Within revTPSS, helvite (Be3Mn4Si3O12S) is found to have an elastic constant C33 of 157 GPa, an elastic constant C44 of 49.3 GPa and an elastic constant C66 of 49.3 GPa.
intermetallic CoPt3 in Pm-3m was studied in HSE06+D3, where its elastic constant C33 equals 357 GPa, its elastic constant C44 equals 141 GPa and its elastic constant C66 equals 141 GPa. When it is measured, the C44 is 102 GPa (L12 ordered (Cu3Au type), single crystal, 300 K, inelastic neutron scattering).
Within HSE06, L12 NbRh3 is found to have an elastic constant C33 of 466 GPa, an elastic constant C44 of 205 GPa and an elastic constant C66 of 205 GPa.
manganese bismuth telluride in R-3m was studied in revPBE+D3 (remark: D3 may have made this false), where its elastic constant C33 equals 61.0 GPa, its elastic constant C44 equals 37.7 GPa and its elastic constant C66 equals 27.6 GPa.
cubic hafnium(IV) nitride was studied in revPBE+D3, where its elastic constant C33 equals 450 GPa, its elastic constant C44 equals 138 GPa and its elastic constant C66 equals 138 GPa.
strontium nitrate in Pa-3 was studied in revPBE+D3, where its elastic constant C33 equals 38.6 GPa, its elastic constant C44 equals 15.2 GPa and its elastic constant C66 equals 15.2 GPa. Measurements on Sr(NO3)2 (Pa-3) find a C44 of 14.6 GPa (single crystal, 293 K, ultrasonic).
Within HSE06, CeVO4 in I41/amd is found to have an elastic constant C33 of 307 GPa, an elastic constant C44 of 40.0 GPa and an elastic constant C66 of 9.5 GPa.
Within r2SCANh, post-perovskite CaPtO3 is found to have an elastic constant C33 of 352 GPa, an elastic constant C44 of 75.0 GPa and an elastic constant C66 of 97.4 GPa.
Within r2SCANh, CePO4 in P21/c is found to have an elastic constant C33 of 190 GPa, an elastic constant C44 of 52.5 GPa and an elastic constant C66 of 48.1 GPa.
Within PBE, rock-salt EuTe in Fm-3m is found to have an elastic constant C33 of 89.3 GPa, an elastic constant C44 of 15.5 GPa and an elastic constant C66 of 15.5 GPa. Experiment gives it a C44 of 16.3 GPa (single crystal, 77.6 K, ultrasonic velocities).
ilmenite-type magnesium titanate was studied in r2SCANh, where its elastic constant C33 equals 292 GPa, its elastic constant C44 equals 88.2 GPa and its elastic constant C66 equals 103 GPa.
Within rev-vdW-DF2, delafossite silver gallium oxide in R-3m is found to have an elastic constant C33 of 410 GPa, an elastic constant C44 of 15.4 GPa and an elastic constant C66 of 74.6 GPa.
smithsonite (zinc carbonate) in R-3c was studied in revTPSS, where its elastic constant C33 equals 150 GPa, its elastic constant C44 equals 43.4 GPa and its elastic constant C66 equals 70.5 GPa.
B1 sodium fluoride was studied in rev-vdW-DF2, where its elastic constant C33 equals 104 GPa, its elastic constant C44 equals 27.6 GPa and its elastic constant C66 equals 27.6 GPa. In experiments on it, the C44 is 28 GPa (single crystal, 298 K, adiabatic).
Within vdW-DF2, rhombohedral antimony telluride in R-3m is found to have an elastic constant C33 of 21.0 GPa, an elastic constant C44 of 10.3 GPa and an elastic constant C66 of 20.0 GPa.
cubic BaZrO3 in Pm-3m was studied in LAK, where its elastic constant C33 equals 304 GPa, its elastic constant C44 equals 91.8 GPa and its elastic constant C66 equals 91.8 GPa.